rhombohedral Bi2Se3; r²SCAN+D4; crystallographic density D_x 7.41 g/cm³; energy relative to competing phases -73 meV atom⁻¹ [experimental value: density 7.51 g/cm³ (298 K)]
LaNa3O12Os2Si2 (space group P21, no. 4); hybrid DFT (HSE06); max. atomic moment 1.29 μ_B; saturation magnetization 0.00 T; energy of the lowest non-ferromagnetic order relative to the ferromagnetic state -186 meV per magnetic atom
FeMo4W (space group P4/mmm, no. 123); DFT (r2SCAN); volume 15.1 Å^3/atom
Y2Ni2O5 (space group I4/mmm); r²SCAN+U; volume 12.6 Å^3/atom
LiN3Zr2 (space group P-3m1, no. 164); hybrid DFT (HSE06); theoretical VBM–CBM gap 2.81 eV
SiS2 (space group R-3m); vdW-DF-cx; volume 18.3 Å^3/atom [experimental value: SiS2 (I-42d): volume 21.34 Å³/atom (diffraction)]
As2Au2BaSr (space group Pnnm, no. 58); r²SCAN+rVV10; enthalpy of formation -1.06 eV atom⁻¹
Ca2CdO3 (space group I4/mmm, no. 139); an optimally tuned hybrid (PBE-based); optimally tuned α_SR 26.6 %; mean-square spread of the Wannier orbital chosen for optimal tuning 1.16 Å²